First-principles data

Ce2Al3Ge4 [Cmce] | r2SCAN | volume: 20 Å³ per atom
YNiF5 [C2/c] | r²SCAN+U | elastic constant (C11): 224 GPa | elastic constant (C12): 40.5 GPa | elastic constant (C13): 72.7 GPa | elastic constant (C22): 162 GPa | elastic constant (C23): 75.3 GPa | elastic constant (C33): 145 GPa
C38H24Co2N6O10 [P-1] | r²SCAN+rVV10 | mean electron effective mass: 6.80 electron masses
Sc4IrPd2Ag [R-3m] | r2SCAN | mean Bader basin volume (Sc): 10.8 Å³ | mean Bader basin volume (Ir): 27.7 Å³ | mean Bader basin volume (Pd): 24.5 Å³ | mean Bader basin volume (Ag): 24.4 Å³
AgSbH2Cl8 [C2/m] | r²SCAN+rVV10 | elastic constant (C46): -0.2 GPa
Rb2Cd3Br8 [C2/m] | r²SCAN+rVV10 | mean Bader basin volume (Rb): 28.6 Å³ | mean Bader basin volume (Cd): 17.1 Å³ | mean Bader basin volume (Br): 38.8 Å³
CaMg13 [Fm-3c] | r2SCAN | nearest neighbours (Mg–Mg): 3.00 Å | nearest neighbours (Ca–Mg): 4.12 Å
CsCuUSe3 [Cmcm] | r²SCAN+rVV10 | electron mass (along c): 1.2 m_e | electron mass (along a): 5.7 m_e
ZrTiSn [P4/nmm] | r2SCAN | permittivity at 633 nm (ε1): 3.8 | permittivity at 633 nm (ε2): 20
C8H7IO4 [Fdd2] | r²SCAN+rVV10 | electrons per atom (filled shells, C 2p): 2.5 | band centre from the valence band top (filled shells, C 2p): -5.67 eV | electrons per atom (filled shells, H 1s): 0.7 | band centre from the valence band top (filled shells, H 1s): -5.87 eV | electrons per atom (filled shells, O 2p): 4.4 | band centre from the valence band top (filled shells, O 2p): -4.63 eV
K2Ca(CO3)2 [R-3m] | r²SCAN shifted to the HSE06 gap | refractive index at 589 nm (across c): 1.64 | refractive index at 589 nm (along c): 1.49 [experiment: refractive index 1.605 (at 589 nm, in the basal plane), refractive index 1.453 (at 589 nm, along c)]
SrNb4O6 [P4/mmm] | r2SCAN | reflectance (450 nm): 32 % | reflectance (550 nm): 41 % | reflectance (633 nm): 43 % | reflectance (650 nm): 42 %